Calculated properties

Formula & Symmetry & Case & Theory & Remark & Result & lab value \\
\hline
cubic ZrO2 & Fm-3m & at 9 GPa & GGA-PBE & - & effective mass of electrons 0.77 m₀ & - \\
GeC5 & No. 156 & - & GGA-PBEsol & - & lattice constant a 2.767 angstrom; length of lattice vector c 6.888 angstrom; theoretical density 4.826 g/cm³; mean nearest-neighbor separation 1.591 angstrom; min. C–1NN distance 1.501 angstrom; longest C–X distance (X = first-shell neighbor) 1.679 angstrom & - \\
Mn6PtNiN2 & No. 123 & (001) plane strained biaxially by +2.4% & PET-OMat-S (machine-learned potential) & - & strain energy E_s 9.975 meV/atom; mean biaxial stress (tension positive) 5.654 GPa & - \\
ScIn2GaN4 & P3m1 & at 10 GPa & GGA-PBE & - & softest optical mode frequency at q = 0 (negative if unstable) 61.40 cm-1 & - \\
Sn5MgO6 & No. 99 & (001) plane strained biaxially by +1.6% & PBE0@PBE & - & calculated bandgap 1.8 eV & - \\
Sn2Ge2SSe3 & R-3m & - & DFT-LDA & - & formation energy from the elements -0.3 eV per atom & - \\
NbSn2S6 & No. 164 & - & GGA-PBE & doubtful: it includes the strain energy of another functional's geometry & formation energy from the elements -0.5 eV per atom & - \\
NbZn2 & No. 227 & - & r²SCAN+SOC & - & shear modulus (VRH average) 96.52 GPa; Young's modulus (Voigt–Reuss–Hill average) 240.1 GPa; elastic constant C11 292.9 GPa; elastic constant C12 87.72 GPa; elastic constant C44 92.66 GPa; polycrystalline Poisson's ratio ν (Hill average) 0.244 & - \\
WRu2Co3 & P3m1 & - & GGA-PBEsol & - & formation energy from the elements 0.2 eV per atom & - \\
CsAgF3 & No. 140 & (100) plane strained biaxially by -2.4% & GGA-PBE & - & density of electronic states g(E) within roughly 0.2 eV on either side of the Fermi level 0.209 states/eV per atom; strain energy E_s 5.545 meV/atom; mean biaxial stress (tension positive) -2.024 GPa & - \\
Ti3SiO8 & No. 65 & +1.2% [010]/[100] shear strain & GFN1-xTB (tight binding) & doubtful & effective mass of electrons 3.09 m₀ & - \\
In3GaSe3S & P3m1 & - & PBE+D3(BJ) & without LO-TO splitting & highest phonon wavenumber at q = 0 (without LO–TO splitting) 272 cm-1 & - \\
SiHfO4 & No. 125 & - & GGA-PBEsol & - & static relative permittivity 16 & SiHfO4 (amorphous): static permittivity = 11 \\
CoAuBi4 & C2/m & - & vdW-DF2 & - & formation energy from the elements 0.4 eV per atom & - \\
ilmenite-type zinc metastannate & - & - & GGA-PBEsol & - & mean atomic volume 11 A^3/atom & - \\
B2 TiRu & Pm-3m & - & MACE-MPA-0 (machine-learned potential) & - & formation energy from the elements -0.8 eV per atom & formation enthalpy = -154 kJ/mol (by calorimetry) \\
MoS2 (molybdenum(IV) sulfide) & - & two-dimensional crystal, biaxially strained in plane by +1% & HSE & - & CBM depth below vacuum 4.2 eV & - \\
CuAlTi2O6 & No. 146 & (0001) plane strained biaxially by -1.5% & r²SCAN & doubtful & effective mass of electrons 3.04 m₀ & - \\
Ba2SiN2Cl2 & No. 12 & - & r²SCAN+rVV10 & - & effective mass of electrons 0.50 m₀ & - \\
MgCdZn2Te4 & Cm & - & SevenNet-0 (machine-learned potential) & - & shear modulus (VRH average) 12.43 GPa; Young's modulus (Voigt–Reuss–Hill average) 33.65 GPa; polycrystalline Poisson's ratio ν (Hill average) 0.354; aggregate compressional wave velocity V_P 3.318 km/s; polycrystalline shear wave velocity 1.578 km/s; Debye temperature from elastic constants 165.9 K & - \\
PtTe2 (platinum ditelluride) & - & two-dimensional crystal, +2.25% uniaxial strain along the shortest lattice vector, other dimensions fixed & PBE0@PBE & - & calculated bandgap 1.6 eV & - \\
BiS2 (bismuth disulfide) & No. 12 & (001) plane strained biaxially by +2% & PBE+D3(BJ) & - & strain energy E_s 6.612 meV/atom; mean biaxial stress (tension positive) 2.294 GPa & - \\
ZnC2Se2 & No. 7 & external pressure of 8 GPa & GGA-PBEsol & - & lattice constant a 4.849 angstrom; lattice parameter b 4.338 angstrom; length of lattice vector c 6.678 angstrom; theoretical density 6.025 g/cm³; mean nearest-neighbor separation 1.795 angstrom; min. Se–1NN distance 1.900 angstrom & - \\
BaCdFeH6 & No. 216 & - & GGA-PBE & - & mean atomic volume 11 A^3/atom & - \\
chalcopyrite lithium indium telluride & No. 122 & - & revPBE & - & calculated bandgap 1.4 eV & band gap = 1.5 eV (tetragonal, direct) \\
B6AlSb7 & No. 146 & - & SevenNet-l3i5 (machine-learned potential) & - & formation energy from the elements 0.3 eV per atom & - \\
Co3PdSi4 & No. 146 & - & GGA-PBEsol & doubtful: it includes the strain energy of another functional's geometry & formation energy from the elements -0.6 eV per atom & - \\
Hf2SiNb2N5 & No. 71 & - & SevenNet-0 (machine-learned potential) & - & softest optical mode frequency at q = 0 (negative if unstable) -372.9 cm-1 & - \\
alpha-cristobalite silicon dioxide & - & +0.75% [110]/[001] shear strain & r²SCANh & - & calculated E_g (direct) 7.147 eV & unstrained SiO2 (P42/mnm): optical gap = 8.75 eV (single crystal, 290 K, optical absorption threshold) \\
Cu2CoAl & No. 164 & ε_[0001] = +1.5%, uniaxial & PET-OMat-S (machine-learned potential) & - & strain energy E_s 1.842 meV/atom; uniaxial tensile stress (negative in compression) 3.108 GPa & - \\
MgZnO2 & No. 156 & (0001) plane strained biaxially by -2.4% & AM05 & - & m_h* (harmonic average over directions) 0.843 m₀; strain energy E_s 11.21 meV/atom; mean biaxial stress (tension positive) -6.306 GPa & - \\
HfRuSi & F-43m & on the lattice of HfCoSi & GGA-PBEsol & - & softest optical mode frequency at q = 0 (negative if unstable) 208.3 cm-1 & - \\